tetragonal RhSn₂ (space group I4/mcm, No. 140), scandium incorporated on the rhodium sublattice, substituted fraction x = 1/8
functional: r2SCAN
density of states within about 0.4 eV of the Fermi energy: 0.420 states/eV per atom

rhombohedral Ca₄N₂BrI (space group R3̄m, No. 166), (112̄0) surface, 3.7 Å thick
functional: PBEsol
surface formation energy: 0.5 J/m^2

rhombohedral In₅N₄P (space group R3m, No. 160), (112̄0) surface, 7.2 Å thick
functional: r2SCAN
electron affinity χ: 4.6 eV

monoclinic Sr₂CdTeO₆ (space group C2/m, No. 12), (010) surface, 5.7 Å thick
functional: HSE06
computed band gap E_g: 2.7 eV
lab value: bulk Sr2CdTeO6 (P21/c): band gap 3.8 eV (powder, diffuse reflectance)

Fe2PdNi6 (space group C2/m)
functional: PBEsol
longitudinal acoustic velocity (polycrystalline average): 6.038 km/s
polycrystalline shear wave velocity: 3.172 km/s
elastic Debye temperature θ_D: 473.4 K

hexagonal Ba₂CuZn (space group P6₃/mmc, No. 194)
functional: r2SCAN
cell volume per atom: 38 Å³/atom

monoclinic CoNiTe₄ (space group C2/m, No. 12), (010) surface, 7.7 Å thick
functional: PBEsol
density of states within about 0.2 eV of the Fermi energy: 0.558 states/eV per atom

CoNiCu (space group P4/nmm), (100) surface, 4.9 Å film
functional: LDA
magnetization M: 0.8 μ_B/atom

tetragonal Ti₃Mo₂Co (space group P4/mmm, No. 123)
functional: PBEsol
magnetization M: 0.0 μ_B/atom

MgHfSb (space group P4/nmm)
functional: r2SCAN
length of lattice vector a: 4.293 Å
cell parameter along the c axis: 7.394 Å
D_calc: 7.909 g/cm^3
mean nearest-neighbour distance: 2.936 Å
shortest nearest-neighbor distance: 2.891 Å

hexagonal SrTiSn₃ (space group P6₃/mmc, No. 194), (112̄0) surface, 13.8 Å thick
functional: r2SCAN+SOC
density of states within about 0.2 eV of the Fermi energy: 0.626 states/eV per atom

MnSnS4, neutral Sn vacancy in a sheet, 36-atom cell
functional: N12-SX
computed widest band gap in the vicinity of the Fermi level: 1.022 eV
computed energy separation between the highest filled and lowest empty states: 1.022 eV
cell spin magnetic moment: 18 μB
maximum local spin moment: 2.999 μB

monoclinic InSc₂AlO₆ (space group Cm, No. 8)
functional: MACE-MPA-0 (machine-learned potential)
ω_max(Γ) of the simulation cell: 686.6 cm^-1

K4I3Cl (space group Pm-3m)
functional: AM05
longitudinal acoustic velocity (polycrystalline average): 2.647 km/s
polycrystalline shear wave velocity: 1.502 km/s
elastic Debye temperature θ_D: 142.1 K

tetragonal Ti₃Ir₄In (space group P4/mmm, No. 123), germanium incorporated on the indium sublattice, substituted fraction x = 1/4
functional: r2SCAN
length of lattice vector a: 4.126 Å
cell parameter along the c axis: 7.117 Å
average of the 12 shortest interatomic distances from the doping site: 2.764 Å
lattice volume change on a per-atom basis: -1.109 %

Zr2Ni2In (space group Cmmm)
functional: PBEsol
elastic Debye temperature θ_D: 338.7 K